Calculated properties

Q: What does hybrid DFT (HSE06) give for wurtzite HgTe(10-10) (slab thickness = 4.0 Å)?
A: The computed energy gap is 1.63 eV.
When bulk HgTe (F-43m) is measured, the band gap is 0 eV (a semimetal, at an unstated temperature).

Q: What does DFT-PBE give for the (0001) surface plane of Pd2In3 intermetallic (space group No. 164) (slab thickness = 16.9 Å)?
A: The surface energy per unit area is 0.86 J m-2.